Calculated properties

At the r²SCAN level, CrMn₄SiB₂ (#140) shows a maximum local magnetic moment of 2.43 μB, a saturation magnetization of 1.26 T, an absolute DOS spin polarization at E_F of 33 % and an energy by which FM order is favored over the best competing order of 59 meV per magnetic atom. Experimentally, CrMn4SiB2 (alloy, I4/mcm) has a saturation moment per atom of 0.641 μB (5 K, SQUID magnetometry at 7 T). At the r²SCAN level, Ti2NbGaH (P4/mmm) shows a maximum local magnetic moment of 0.09 μB, a saturation magnetization of 0.06 T and an absolute DOS spin polarization at E_F of 25 %. At the r²SCAN level, CaNi₈F₂₄ (#200) shows a maximum local magnetic moment of 1.14 μB, a saturation magnetization of 0.30 T, an absolute DOS spin polarization at E_F of 100 % and an energy by which FM order is favored over the best competing order of 19 meV per magnetic atom. At the r2SCAN+U level, CsNiO₂ (#64) shows a maximum local magnetic moment of 1.79 μB, a saturation magnetization of 0.00 T and an energy by which FM order is favored over the best competing order of -60 meV per magnetic atom. At the r²SCAN level, MgCo₂P₂ (#139) (remark: the magnetic order is undecided) shows a maximum local magnetic moment of 0.59 μB, a saturation magnetization of 0.00 T, an absolute DOS spin polarization at E_F of 0.00 % and an energy by which FM order is favored over the best competing order of -1.7 meV per magnetic atom. According to r²SCAN, Li₅Zn₂Ni₃In₅O₁₅ (#5) has a maximum local magnetic moment of 1.63 μB, a saturation magnetization of 0.00 T and an energy by which FM order is favored over the best competing order of -35 meV per magnetic atom. At the r²SCAN level, MnZn₃ (#194) shows a maximum local magnetic moment of 3.75 μB, a saturation magnetization of 0.76 T, an absolute DOS spin polarization at E_F of 33 % and an energy by which FM order is favored over the best competing order of 24 meV per magnetic atom. Experimentally, MnZn3 (α) has an ordered moment of 2.5 μB (for Mn, neutron diffraction). According to r²SCAN, WC-type TaC (P-6m2) has a maximum local magnetic moment of 0.26 μB, a saturation magnetization of 0.33 T and an absolute DOS spin polarization at E_F of 10 %. According to r2SCAN+rVV10, Zn3CoS4 (P-43m) has a maximum local magnetic moment of 2.35 μB, a saturation magnetization of 0.00 T and an energy by which FM order is favored over the best competing order of -22 meV per magnetic atom. According to r²SCAN, LuBeCrO₄ (#62) has a maximum local magnetic moment of 2.43 μB, a saturation magnetization of 0.00 T and an energy by which FM order is favored over the best competing order of -25 meV per magnetic atom. According to r2SCAN+U, PdCrF₅ (#15) has a maximum local magnetic moment of 2.38 μB, a saturation magnetization of 0.00 T and an energy by which FM order is favored over the best competing order of -8 meV per magnetic atom. According to r2SCAN+D4, PtAl₂V₂Te₇ (#156) has a maximum local magnetic moment of 2.48 μB, a saturation magnetization of 0.00 T and an energy by which FM order is favored over the best competing order of -82 meV per magnetic atom. According to r2SCAN+rVV10, Zr5CuAlTe2 (Cmc21) (remark: the magnetic order is undecided) has a maximum local magnetic moment of 0.13 μB, a saturation magnetization of 0.04 T, an absolute DOS spin polarization at E_F of 13 % and an energy by which FM order is favored over the best competing order of 1 meV per magnetic atom. According to r2SCAN+U, BiFeO₃ (#33) has a maximum local magnetic moment of 3.76 μB, a saturation magnetization of 0.00 T and an energy by which FM order is favored over the best competing order of -154.9 meV per magnetic atom. In experiments on BiFeO3 (perovskite, R3c), the ordered moment is 3.7 μB (for Fe, neutron diffraction). In experiments on BiFeO3 (rhombohedral R3c), the saturation magnetisation is 0.0149 T (film, 298 K, weak ferromagnetism, maximum field 30 kOe, substrate contribution subtracted, magnetic hysteresis loop). According to r²SCAN, perovskite KFeF₃ has a maximum local magnetic moment of 3.38 μB, a saturation magnetization of 0.00 T and an energy by which FM order is favored over the best competing order of -79.7 meV per magnetic atom. In the lab, it shows an ordered moment of 4.42 μB (for Fe). According to r2SCAN+rVV10, Bi2O3F (Pn-3m) has a maximum local magnetic moment of 0.25 μB, a saturation magnetization of 0.12 T, an absolute DOS spin polarization at E_F of 67 % and an energy by which FM order is favored over the best competing order of 10 meV per magnetic atom. According to r2SCAN+U, RbNaMo2O4 (P63/mmc) has a maximum local magnetic moment of 1.78 μB, a saturation magnetization of 0.00 T and an energy by which FM order is favored over the best competing order of -64 meV per magnetic atom. According to r²SCAN, YSc₃ (#63) has a maximum local magnetic moment of 0.50 μB, a saturation magnetization of 0.00 T, an absolute DOS spin polarization at E_F of 0.00 % and an energy by which FM order is favored over the best competing order of -8 meV per magnetic atom. At the r²SCAN level, Nb₂Ni (#136) shows a maximum local magnetic moment of 0.41 μB, a saturation magnetization of 0.09 T, an absolute DOS spin polarization at E_F of 2 % and an energy by which FM order is favored over the best competing order of 4 meV per magnetic atom. At the r2SCAN+U level, Hg-1234 (Ba₂Ca₃Cu₄HgO₁₀) shows a maximum local magnetic moment of 0.55 μB, a saturation magnetization of 0.00 T and an energy by which FM order is favored over the best competing order of -153 meV per magnetic atom. According to r²SCAN, TiTaO₄ (#65) has a maximum local magnetic moment of 0.49 μB, a saturation magnetization of 0.15 T, an absolute DOS spin polarization at E_F of 73 % and an energy by which FM order is favored over the best competing order of 24 meV per magnetic atom. At the r2SCAN+U level, Ni₂TaBO₆ (#62) shows a maximum local magnetic moment of 1.69 μB, a saturation magnetization of 0.00 T and an energy by which FM order is favored over the best competing order of -2 meV per magnetic atom. At the r2SCAN+U level, graftonite Fe3(PO4)2 (P21/c) shows a maximum local magnetic moment of 3.40 μB, a saturation magnetization of 0.00 T and an energy by which FM order is favored over the best competing order of -6 meV per magnetic atom. According to r2SCAN+U, NiNb₂O₆ (#60) (remark: the magnetic order is undecided) has a maximum local magnetic moment of 1.70 μB, a saturation magnetization of 0.23 T and an energy by which FM order is favored over the best competing order of 0.0 meV per magnetic atom. According to r²SCAN, Mn₃Co (#71) (remark: the magnetic order is undecided) has a maximum local magnetic moment of 3.49 μB, a saturation magnetization of 0.00 T, an absolute DOS spin polarization at E_F of 0.00 % and an energy by which FM order is favored over the best competing order of -215 meV per magnetic atom. According to r2SCAN+U, Ni₇O₈ (#225) has a maximum local magnetic moment of 1.66 μB, a saturation magnetization of 0.00 T and an energy by which FM order is favored over the best competing order of -106.6 meV per magnetic atom. According to r2SCAN+U, Co₂FeAu₃O₆ (#12) has a maximum local magnetic moment of 3.98 μB, a saturation magnetization of 0.00 T and an energy by which FM order is favored over the best competing order of -7 meV per magnetic atom. According to r²SCAN, AcZn₂ (#194) has a maximum local magnetic moment of 0.15 μB, a saturation magnetization of 0.12 T and an absolute DOS spin polarization at E_F of 6 %. According to r2SCAN+U, Cu₂NiO₃ (#59) has a maximum local magnetic moment of 1.66 μB, a saturation magnetization of 0.00 T and an energy by which FM order is favored over the best competing order of -81 meV per magnetic atom. At the r2SCAN+U level, Sr₂CuO₂F₂ (#139) shows a maximum local magnetic moment of 0.54 μB, a saturation magnetization of 0.00 T and an energy by which FM order is favored over the best competing order of -134 meV per magnetic atom. According to r2SCAN+U, FeRh₁₅O₂₄ (#1) has a maximum local magnetic moment of 3.88 μB, a saturation magnetization of 0.00 T and an energy by which FM order is favored over the best competing order of -3 meV per magnetic atom. At the r²SCAN level, NiSc₅N₄ (#194) (remark: the magnetic order is undecided) shows a maximum local magnetic moment of 0.26 μB, a saturation magnetization of 0.07 T, an absolute DOS spin polarization at E_F of 16 % and an energy by which FM order is favored over the best competing order of 1 meV per magnetic atom.